hybrid DFT (HSE06) predicts that ordered Cs0.5Rb0.5NaCdO2 (C2) (+2.4% biaxial strain parallel to (001), zero out-of-plane strain) has a calculated minimum direct band gap of 2.529 eV. Experiment gives LiGaSe2 (Pna21) a band gap of 3.13 eV (295 K, optical transmittance). r2SCAN0 predicts that lithium gallium selenide (LiGaSe2) (P-4m2) has a calculated minimum direct band gap of 3.300 eV. hybrid DFT (HSE06) predicts that Zn3Hg3S5Se (P1) has a calculated minimum direct band gap of 1.563 eV. HSE06+D3(BJ) predicts that GeBiSe (C2/m) has a calculated minimum direct band gap of 0.534 eV. Measurements on unstrained As2Te3 (monoclinic, C2/m) find a band gap of 1.0 eV (0 K). DFT (LDA) gives alpha-As2Te3 (C2/m) ([001], [010] shear strain component = +1.5%) a calculated minimum direct band gap of 0.461 eV. B3PW91 gives copper bismuth oxide (CuBiO2) (Pma2) a calculated minimum direct band gap of 2.279 eV. HSEsol predicts that ordered KInS1.5Te0.5 (C2) (+2% biaxial strain parallel to (010)) has a calculated minimum direct band gap of 2.641 eV. mBEEF gives C2H5NO2 (P1) (at 4 gigapascals) a calculated minimum direct band gap of 5.572 eV. hybrid DFT (HSE06) gives Sn2BiScSe2S3 (Cm) a calculated minimum direct band gap of 1.128 eV. OFR2 gives Ga2Sc3N5 (I4/mmm) a calculated minimum direct band gap of 0.568 eV. BLYP gives MgPb3S3Se (R3m) a calculated minimum direct band gap of 0.996 eV. In the lab, Li2MgSnSe4 (orthorhombic diamond-like, Pmn21) shows a band gap of 2.62 eV (powder, 300 K, UV-vis-NIR diffuse reflectance). rSCAN gives lithium magnesium tin selenide (Li2MgSnSe4) (I-4) a calculated minimum direct band gap of 2.302 eV. rVV10 predicts that C7H7N5O2S (P-1) (at 3 GPa) has a calculated minimum direct band gap of 3.304 eV. When unstrained GaSe (P63/mmc) is measured, the smallest direct gap is 1.97 eV (powder, diffuse reflectance). HSE06+D3 gives β-GaSe (P63/mmc) (-1% uniaxial strain along [0001]) a calculated minimum direct band gap of 1.868 eV, a median energy of optical excitations of 5.847 eV, a total energy per atom referenced to zero strain of 0.264 meV/atom and a uniaxial stress (tension positive) of -0.310 GPa. RS-DDH gives C2H6N4S2 (P21/c) a calculated minimum direct band gap of 3.693 eV. r2SCAN0 predicts that ordered In0.75Ga0.25N (I-42m) has a calculated minimum direct band gap of 1.784 eV. MGGAC gives C5H11NO2 (P21/c) (at 6 gigapascals) a calculated minimum direct band gap of 6.760 eV. r2SCAN+D3(BJ) gives C10H7P3 (P-1) a calculated minimum direct band gap of 1.933 eV. As measured, unstrained MgSiO3 (enstatite, Pbca) has a band gap of 8.8 eV (300 K, normal-incidence specular reflectance). DFT (r2SCAN) predicts that akimotoite (MgSiO3) (R-3) (-1.5% uniaxial strain along [1-100]) has a calculated minimum direct band gap of 7.331 eV. DFT (LDA) gives lead zirconium oxide (PbZrO3) (R-3) (+1.5% uniaxial strain parallel to [0001]) a calculated minimum direct band gap of 3.545 eV. hybrid DFT (HSE06) predicts that barium copper selenide (BaCu4Se3) (Cmcm) (-1.5% biaxial strain parallel to (100)) has a calculated minimum direct band gap of 1.113 eV. hybrid DFT (HSE06) predicts that ordered GaAs0.4Sb0.6 (I-4m2) (+1.6% uniaxial strain parallel to [110]) has a calculated minimum direct band gap of 0.681 eV, a total energy per atom referenced to zero strain of 1.370 meV/atom and a uniaxial stress (tension positive) of 1.208 GPa. HSE12s predicts that Au2GaAsSe4 (I-4) has a calculated minimum direct band gap of 1.338 eV. hybrid DFT (HSE06) gives cesium lithium iodide (CsLi2I3) (P-4m2) a calculated minimum direct band gap of 5.035 eV, a polycrystalline shear modulus in the Voigt-Reuss-Hill approximation of 6.50 GPa, an E_VRH of 16.79 GPa, a C11 of 23.92 GPa, a C12 of 6.06 GPa and a C13 of 10.51 GPa.